Crystal  Symmetry  Theory  Average volume per atom [Å^3/atom]  observed
Ta4CN3  Fmm2  DFT-PBEsol  10.8  -
trigonal As1 O6 Pb1 Sb1  P312, no. 149  SevenNet-0 (machine-learned potential)  14.3  -
In2Ga6P6SbAs  P1  GFN1-xTB (tight binding)  23.8  -
pyrite-type OsSe2  -  DFT-PBEsol  17.5  volume = 17.52 Å³/atom (diffraction)
monoclinic Al1 As2 Ga2 P1  Cm, no. 8  DFT-PBEsol  21.9  -
monoclinic Al4 As2 Ga3 In1 P6  Pm, no. 6  PET-OMat-S+D3(BJ) (machine-learned potential)  21.5  -
rhombohedral As1 Cd1 Ge1 P1  R3m, no. 160  PET-OMAD-S (machine-learned potential)  24.2  -
orthorhombic Cl4 Cr3 In1 O4  Pmm2, no. 25  rVV10  17.0  -
SnGeSi4O12  C2  rigid-ion Morse (force field)  14.1  -
tetragonal Sb1 Sn1  P4/mmm, no. 123  DFT-PBE  29.7  Sb1 Sn1 (Fm-3m): volume = 28.79 Å³/atom (diffraction)
monoclinic Al1 O4 P1  P2_1, no. 4  DFT-PBE  16.2  Al1 O4 P1 (P3121): volume = 12.86 Å³/atom (diffraction)
hexagonal Ge1 Pd12 Si3 Zr2  P-6, no. 174  DFT-r2SCAN  15.1  -